tellurite (TeO2): theory against experiment

### Density
| source | value | notes |
|---|---|---|
| r2SCAN+rVV10 | 5.8 g/cm³ | calculated |
| r2SCAN+D4 | 5.73 g/cm³ | calculated |
| DFT (r2SCAN) | 5.55 g/cm³ | calculated |
| PBE+D3(BJ) | 5.815 g/cm³ | calculated |
| HSE06+D3 | 5.89 g/cm³ | calculated |
| hybrid DFT (HSE06) | 5.32 g/cm³ | calculated |
| lab | 5.91 g/cm³ | tellurite |
| lab | 5.75 g/cm³ | tellurite, X-ray |
| lab | 5.7514 g/cm³ | tellurite, orthorhombic, X-ray |
| lab | 5.9 g/cm³ | orthorhombic, 298 K |

### Bulk modulus
| source | value | notes |
|---|---|---|
| DFT (r2SCAN) | 28 GPa | calculated |
| r2SCAN+rVV10 | 36 GPa | calculated |
| r2SCAN+D4 | 35 GPa | calculated |
| lab | 51.3 GPa | orthorhombic |

### Volume
| source | value | notes |
|---|---|---|
| PBE+D3(BJ) | 15.19 Å³/atom | calculated |
| MACE-MPA-0+D3(BJ) (machine-learned potential) | 15.7 Å³/atom | calculated |
| rev-vdW-DF2 | 15.15 Å³/atom | calculated |
| r2SCAN+D3(BJ) | 15.19 Å³/atom | calculated |
| r2SCAN+rVV10 | 15.23 Å³/atom | calculated |
| PET-OMat-S+D3(BJ) (machine-learned potential) | 15.2 Å³/atom | calculated |
| HSE06+D3 | 14.99 Å³/atom | calculated |
| SevenNet-0+D3(BJ) (machine-learned potential) | 14.74 Å³/atom | calculated |
| r2SCAN+D4 | 15.43 Å³/atom | calculated |
| hybrid DFT (HSE06) | 16.6 Å³/atom | calculated |
| DFT (r2SCAN) | 15.93 Å³/atom | calculated |
| lab | 15.36 Å³/atom | diffraction |

### Formation energy
| source | value | notes |
|---|---|---|
| HSE06+D3 | -0.993 eV/atom | calculated |
| SevenNet-0+D3(BJ) (machine-learned potential) | -1.129 eV/atom | calculated |
| DFT (r2SCAN) | -1.057 eV/atom | calculated |
| PBE+D3(BJ) | -1.098 eV/atom | calculated |
| r2SCAN+rVV10 | -1.114 eV/atom | calculated |
| hybrid DFT (HSE06) | -0.945 eV/atom | calculated |
| r2SCAN+D4 | -1.1 eV/atom | calculated |
| lab | -323 kJ/mol, or -1.12 eV/atom | formation enthalpy, orthorhombic |
| lab | -77.1 kcal/mol, or -1.11 eV/atom | formation enthalpy, tellurite |
| lab | -325.3 kJ/mol, or -1.1237 eV/atom | formation enthalpy, tellurite, orthorhombic, 298 K |

### Band gap
| source | value | notes |
|---|---|---|
| r2SCAN+D3(BJ) | 2.56 eV | calculated |
| r2SCAN+D4 | 2.63 eV | calculated |
| an optimally tuned hybrid with spin-orbit coupling | 3.87 eV | calculated |
| revPBE+D3(BJ) | 2.13 eV | calculated |
| hybrid DFT (HSE06) | 3.34 eV | calculated |
| rev-vdW-DF2 | 2.05 eV | calculated |
| DD-r2SCANH with spin-orbit coupling | 4.08 eV | calculated |
| PBE+D3(BJ) | 2.07 eV | calculated |
| HSE06+D3 | 3.34 eV | calculated |
| GW (G0W0 from r2SCAN) | 3.75 eV | calculated |
| DFT (LDA) | 2.22 eV | calculated |
| DFT (r2SCAN) | 2.70 eV | calculated |
| mBJ | 3.31 eV | calculated |
| PBEsol+D3(BJ) | 1.92 eV | calculated |
| lab | 3.7 eV | optical gap, optical absorption |